Experimentally, Gd6C3Cl5 (C2/m) has a volume of 22.19 Å³/atom (diffraction). At the PBE level, Gd6C3Cl5 (C2/m) shows an atomic volume of 22.5 Å³ per atom.
According to r2SCAN+U, Li3CrF6 (C2/m) has an atomic volume of 10.3 Å³ per atom.
At the r2SCAN+rVV10 level, CsPaSe3 (P63/mmc) shows an atomic volume of 35.4 Å³ per atom.
When BaCu2Se2 (I4/mmm) is measured, the volume is 21.52 Å³/atom (diffraction). According to HSE06, BaCu2Se2 (I4/mmm) has an atomic volume of 21.8 Å³ per atom.